formula & symmetry & case & functional & remark & result & observed \\
\hline
CdCoF5 & Immm & under +2.4% shear between [010] and [001] & hybrid DFT (HSE06) & - & largest on-site spin moment 3.338 μ_B; total energy per atom referenced to zero strain 0.199 meV atom⁻¹; σ_shear 0.195 GPa & - \\
TiNbW2Al12 & Pmmm & [100] axis strained uniaxially by +1% & PET-OMAD-S (machine-learned potential) & - & atomic volume 15.2 Å³/atom & - \\
Ca2MnCl6 & R-3 & - & DFT (LDA) & - & total magnetic moment per atom 0.56 μ_B/atom & - \\
NpIr2Si2 & P4/nmm & [001] axis strained uniaxially by +2.25% & PET-OMat-S (machine-learned potential) & not the ground state & lowest optical phonon frequency at Γ (imaginary shown as negative) 61.88 cm^-1 & - \\
CrRuIrGa & R3m & [1-100] axis strained uniaxially by -1% & DFT (r2SCAN) & - & total magnetic moment per atom 0.00 μ_B/atom & - \\
C2H6Se6 & P2_1/c & under 6 GPa pressure & HSE06+D3(BJ) & - & calculated electronic band gap 0.00 eV & - \\
C5Cl3MnO5Sn & P2_1/c & (001) biaxial strain, ε∥ = +2%, ε⊥ = 0 & DFT (LDA) & - & calculated minimum vertical band gap 3.389 eV & - \\
C12H8O4S4 & C222_1 & under biaxial strain of +1.2% in the (001) plane & DFT (LDA) & - & calculated minimum vertical band gap 1.484 eV & - \\
ScPtCuTl & F-43m & - & PET-OMat-S (machine-learned potential) & - & elastic stiffness constant C11 106.8 GPa; elastic stiffness constant C12 109.8 GPa; elastic stiffness constant C44 48.69 GPa & - \\
Hf3Pd4Si4 & Immm & - & DFT (PBEsol) & - & atomic volume 15.6 Å³/atom & - \\
Hf3Ga2 & P4/mbm & - & hybrid DFT (HSE06) & - & atomic volume 19.4 Å³/atom & - \\
Sc2TiO & P63/mmc & - & DFT (PBEsol) & - & atomic volume 15.5 Å³/atom & - \\
CAl4Cl6O & R3m & - & r²SCAN+D3(BJ) & doubtful & hole effective mass mh* harmonically averaged over directions 1.515 m0 & - \\
CsLaSTe & R3m & -1.2% biaxial strain in the (0001) plane & DFT (r2SCAN) & - & atomic volume 37.3 Å³/atom & - \\
Nb2S3Te & - & two-dimensional (2D) nanosheet, uniaxial strain of +1.6% parallel to the shortest primitive vector, no Poisson relaxation & PET-OMat-S (machine-learned potential) & - & total energy per atom referenced to zero strain 1.537 meV atom⁻¹; uniaxial stress (tension positive) 0.898 N/m & - \\
Ir5GaAl4 & P4/mmm & on the lattice of Co5GaAl4 & LAK & - & average DOS within approximately ±0.2 eV of the Fermi level 0.160 states/eV per atom & - \\
PbMgSe2 & C2/m & - & DFT (r2SCAN) & - & calculated electronic band gap 1.07 eV & - \\
Fe3Co4Mn3 & P3m1 & using the Fe3Co4Pd3 cell parameters & hybrid DFT (HSE06) & - & average DOS within approximately ±0.2 eV of the Fermi level 0.293 states/eV per atom; electron spin polarization in an energy window around EF -18.69 %; largest on-site spin moment 3.963 μ_B & - \\
wurtzite ZnTe & P63mc & -0.8% biaxial strain in the (10-10) plane & hybrid DFT (HSE06) & - & calculated minimum vertical band gap 2.218 eV; hole effective mass mh* harmonically averaged over directions 0.323 m0; total energy per atom referenced to zero strain 1.200 meV atom⁻¹; avg. in-plane stress (+ = tension) -0.755 GPa & ZnTe (P63mc): band gap 2.3 eV (nanostructure, micro-photoluminescence of single nanowires at room temperature); unstrained ZnTe (zincblende, F-43m): hole mass 0.65 m_e (300 K) \\
Cr2PdTe6 & P-31m & under 2 GPa pressure & DFT (PBEsol) & - & average DOS within approximately ±0.2 eV of the Fermi level 0.419 states/eV per atom; electron spin polarization in an energy window around EF 35.40 %; largest on-site spin moment 2.617 μ_B & - \\
C10H20MgO12 & P-1 & under 1.5 GPa pressure & r²SCAN+D3(BJ) & - & lowest optical phonon frequency at Γ (imaginary shown as negative) 67.28 cm^-1 & - \\
ZrMoNi2Ge4 & P4mm & - & BEEF-vdW & - & calculated electronic band gap 0.00 eV & - \\
Fe2Co9Pd & P3m1 & [0001] axis strained uniaxially by +2% & DFT (PBEsol) & - & total magnetic moment per atom 1.66 μ_B/atom & - \\
Ti4Ag3 & I4/mmm & - & MACE-MPA-0 (machine-learned potential) & - & atomic volume 17.4 Å³/atom & - \\
CoCu3Al6 & P3m1 & - & mBEEF & - & enthalpy of formation -0.37 eV per atom & - \\
CrNbF6 & P4/mmm & NM calculation & optB88-vdW & - & atomic volume 15.5 Å³/atom & CrNbF6 (I4/mmm): volume 16.22 Å³/atom (293 K, diffraction) \\
Ca5Bi2O2 & P4/mmm & - & SCAN & - & me* 0.18 m0 & - \\
Sr2CoWO6 & I4/m & - & DFT (PBEsol) & - & average DOS within approximately ±0.2 eV of the Fermi level 0.460 states/eV per atom; electron spin polarization in an energy window around EF -99.07 %; largest on-site spin moment 2.579 μ_B & Sr2CoWO6 (P21/c): ordered moment 2.35 μB (powder, for Co, 4 K, neutron diffraction) \\
Co3Pt5 & P4/mmm & - & DFT (PBEsol) & - & atomic volume 13.5 Å³/atom & - \\
HfSiSe & P4/nmm & - & DFT (PBEsol) & without LO-TO splitting & ω_max(Γ) 334 cm^-1 & - \\
In4PSb3 & R3m & [0001] axis strained uniaxially by -1.5% & hybrid DFT (HSE06) & - & calculated electronic band gap 0.00 eV & - \\
Rb2Cd2SbBi & P4mm & using the Rb2Cd2AsBi cell parameters & DFT (LDA) & - & average DOS within approximately ±0.2 eV of the Fermi level 0.096 states/eV per atom & - \\